First-principles data

HSE06 hybrid DFT run on Mn2CaSb2 in No. 109 finished: volume = 27.2 Å3/atom
r²SCAN+rVV10 run on MnMg3Te4 in No. 38 finished: volume = 34.1 Å3/atom
PBE0 run on TiK2F6 in No. 225 finished: volume = 16.7 Å3/atom [experimental value: TiK2F6 (P-3m1): volume 14.63 Å³/atom (diffraction)]
DFT (PBEsol) run on Zn2RhCo in No. 225 finished: volume = 12.4 Å3/atom
r2SCAN meta-GGA run on FeCr2O4 in I41/amd finished: volume = 10.4 Å3/atom [experimental value: FeCr2O4 (Fd-3m): volume 10.50 Å³/atom (diffraction)]
r2SCAN meta-GGA run on RhTcSrSi2 in No. 129, non-spin-polarized finished: volume = 18.3 Å3/atom
r2SCAN meta-GGA run on Ni2CuO3 in No. 152 finished: volume = 9.2 Å3/atom
r²SCAN+U run on Sr2FeSbO6 in P21/c finished: volume = 12.5 Å3/atom
DFT (PBE) run on IrBa2LiGe2 in No. 4 finished: volume = 27.5 Å3/atom
r²SCAN+U run on CoSr2O3 in No. 12 finished: volume = 14.8 Å3/atom
r2SCAN meta-GGA run on BiBO3 in No. 33 finished: volume = 14.6 Å3/atom [experimental value: BiBO3 (P21/c): volume 13.07 Å³/atom (diffraction)]
DFT (PBE) run on Ga2Mn2S5 in No. 164 finished: volume = 21.4 Å3/atom
r2SCAN meta-GGA run on AgSO4 in No. 15 finished: volume = 14.1 Å3/atom
DFT (PBE) run on Ir2OsZr4Cl2 in No. 115 finished: volume = 21.3 Å3/atom
r2SCAN meta-GGA run on TiH in No. 129 finished: volume = 9.9 Å3/atom
r²SCAN+U run on weberite-type CrNiNa2F7 finished: volume = 12.3 Å3/atom [experimental value: volume 12.37 Å³/atom (diffraction)]
r2SCAN meta-GGA run on Pb2BaRaO6 in No. 44 finished: volume = 16.1 Å3/atom
r²SCAN+rVV10 run on Ni(NH3)2I2 in C2/m finished: volume = 13.9 Å3/atom
r2SCAN meta-GGA run on Hf2Fe in Fd-3m finished: volume = 18.3 Å3/atom [experimental value: volume 18.11 Å³/atom (diffraction)]
r2SCAN meta-GGA run on Zn2PtNa in No. 225 finished: volume = 15.3 Å3/atom
r²SCAN+D4 run on GeS2Br6F6 in R-3m finished: volume = 24.6 Å3/atom
r2SCAN meta-GGA run on Co2TiScH6 in No. 38 finished: volume = 7.4 Å3/atom
r2SCAN meta-GGA run on Mn2BiGdO6 in No. 26 finished: volume = 11.8 Å3/atom
DFT (PBEsol) run on Ti5FeGe2 in Cmcm finished: volume = 15.2 Å3/atom